DFT results

SrZrN2 (P4/nmm) by HSE06 hybrid DFT => computed E_g^dir 2.35 eV, density ρ 5.09 g/cm3, E_hull (compound itself excluded from the hull) -93 meV/atom
MoTe₄Br (P1̄) by HSE06 hybrid DFT => computed E_g^dir 1.27 eV
K3YF6 (P21/c) by HSE06 hybrid DFT => computed E_g^dir 8.96 eV
La4CNTeCl3 (R3m) by HSE06 hybrid DFT => computed E_g^dir 1.10 eV
CsAgSe (P6₃/mmc) by DFT (PBE) => computed E_g^dir 0.25 eV
ordered GeSe₀.₅S₀.₅ (P2₁/m) by HSE06+D3 => computed E_g^dir 1.62 eV, density ρ 4.77 g/cm3, E_hull (compound itself excluded from the hull) 7 meV/atom; vs experiment: GeSe0.5S0.5 (alloy, Pnma): smallest direct gap 1.38 eV (polarised absorption and photoreflectance)
Ca₄Sb₂Te (I4̄2d) by r2SCAN+rVV10 => computed E_g^dir 1.71 eV
sodium bismuth sulfide (Fdd2) by HSE06+D3 => computed E_g^dir 1.62 eV, density ρ 5.47 g/cm3, E_hull (compound itself excluded from the hull) 13 meV/atom; vs experiment: NaBiS2 (alloy, Fm-3m): band gap 1.4 eV (nanostructure, optical absorption)
K2BaSnTe4 (I-42m) by HSE06 hybrid DFT => computed E_g^dir 1.57 eV
spinel Li₂MnCl₄ by r2SCAN+U+rVV10 => computed E_g^dir 4.88 eV
Li5PO (C2/m) by HSE06 hybrid DFT => computed E_g^dir 2.62 eV
KTlO₂ (R3̄m) by HSE06 hybrid DFT => computed E_g^dir 2.15 eV
LiZn2BO4 (Pmn21) by HSE06 hybrid DFT => computed E_g^dir 4.98 eV
CsHgSe (Cm) by HSEsol => computed E_g^dir 2.94 eV, computed band gap in the presence of spin-orbit coupling 2.61 eV, density ρ 5.48 g/cm3, E_hull (compound itself excluded from the hull) 76 meV/atom
Ca₂BN₂(N₃) (R3̄m) by HSE06 hybrid DFT => computed E_g^dir 4.11 eV, density ρ 2.15 g/cm3
Cs2CdZnAs2 (P-6m2) by HSEsol => computed E_g^dir 0.37 eV, density ρ 5.13 g/cm3
anti-K2NiF4-type Ca₄Sb₂O by DFT (PBE) => computed E_g^dir 1.19 eV
potassium fluoroformate (Pnma) by PBE0 => computed E_g^dir 7.86 eV, density ρ 2.04 g/cm3, E_hull (compound itself excluded from the hull) 17 meV/atom
NaLi2MgF5 (Cmcm) by r2SCAN meta-GGA => computed E_g^dir 7.47 eV
Ba₂CuSbO₆ (Fm3̄m) by HSE06 hybrid DFT => computed E_g^dir 1.07 eV
calcium peroxide (Pnma) by HSE06 hybrid DFT => computed E_g^dir 5.13 eV
Li₇MoTc₅O₂₄ (Pmn2₁) by HSE06 hybrid DFT => computed E_g^dir 3.67 eV
YGaO2 (R3m) by r2SCANh => computed E_g^dir 3.00 eV, density ρ 4.63 g/cm3, E_hull (compound itself excluded from the hull) 488 meV/atom
AuPSe (R3̄) by HSE06 hybrid DFT => computed E_g^dir 1.82 eV